Simulation summary

At the MS-PBEl level, magnetite (iron(II,III) oxide) [Fd3̄m, No. 227] (shear strain of +4.5% between the [110] and [001] directions) (remark: doubtful: the cells may be in different spin or electronic states, so their differences needn't come from the stated change) shows a density of states within about 0.4 eV of the Fermi energy of 0.281 states/eV per atom and a spin polarization near the Fermi level of -90.32 %.
According to MACE-MPA-0 (machine-learned potential), Sc₅RhPd₄ [P4/mmm, No. 123] has a softest optical mode frequency at q = 0 (negative if unstable) of 47.36 cm-1.
At the rVV10 level, C₄H₈N₁₀O₈ [P1̄, No. 2] (+1.6% biaxial (010) strain at constant perpendicular cell length) shows a theoretical min. direct gap of 2.593 eV.
According to DFT (PBEsol), CrRu₄ [I4/m, No. 87] has a density of states within about 0.2 eV of the Fermi energy of 1.203 states/eV per atom.
According to DFT (PBEsol), Mg₃Y₃AuSi₂ [P6̄2m, No. 189] has an elastic constant C33 of 121.5 GPa, an elastic constant C44 of 75.13 GPa, a Voigt-Reuss-Hill Poisson ratio ν_VRH of 0.221, a vL (polycrystal) of 5.410 km/s, an isotropic aggregate VS of 3.237 km/s and a θD from the mean sound velocity of 385.9 K.
At the PET-MAD-S 1.6 (machine-learned potential) level, Pb₂CdZnSe₄ [Pm, No. 6] (at a pressure of 1 GPa) shows a volume of 30.3 Å3/atom.
According to DFT (r2SCAN), Mg₂Al₂MnS₆ [C2/m, No. 12] has a volume of 17.9 Å3/atom.
According to SCAN, Zr₄S₅Se₂Te [P3m1, No. 156] (at a pressure of 6 GPa) (remark: doubtful: the average over energy may be far from the value at the Fermi level itself, and can even change the other way) has a density of states within about 0.4 eV of the Fermi energy of 0.379 states/eV per atom.
At the DFT (r2SCAN) level, LuNi₂Ge₂ [I4/mmm, No. 139] shows a density of states within about 0.4 eV of the Fermi energy of 0.637 states/eV per atom.
At the GFN1-xTB (tight binding) level, α-titanium(III) oxide (-1.5% uniaxial deformation along [11̄00]) shows a volume of 9.4 Å3/atom. In experiments on unstrained Ti2O3 (R-3c), the volume is 10.44 Å³/atom (diffraction).
According to DFT (LDA), HfNb2MoAs4 [Pmm2] (on the lattice of TaNb2MoAs4) (remark: doubtful: the average over energy may be far from the value at the Fermi level itself, and can even change the other way) has a density of states within about 0.2 eV of the Fermi energy of 0.323 states/eV per atom.
At the DFT (r2SCAN) level, Ga3AlNSb3 [R3m] shows a theoretical band gap of 0.00 eV.
According to vdW-DF-cx, CH₄N₂Te [P2₁2₁2, No. 18] has a directional harmonic mean hole mass ⟨1/mh*⟩⁻¹ of 0.929 mₑ.
At the PET-OMat-S (machine-learned potential) level, GaB₂As₂Sb [Imm2, No. 44] (remark: without LO-TO splitting) shows a highest phonon wavenumber at q = 0 (without LO–TO splitting) of 610 cm-1.
At the DFT (r2SCAN) level, In2BiS4 [Imma] (+4.5% uniaxial strain along [010]) (remark: doubtful: the average over energy may be far from the value at the Fermi level itself, and can even change the other way) shows a density of states within about 0.4 eV of the Fermi energy of 0.256 states/eV per atom.
According to DFT (PBEsol), LaCrC2 [Amm2] has a volume of 14.1 Å3/atom.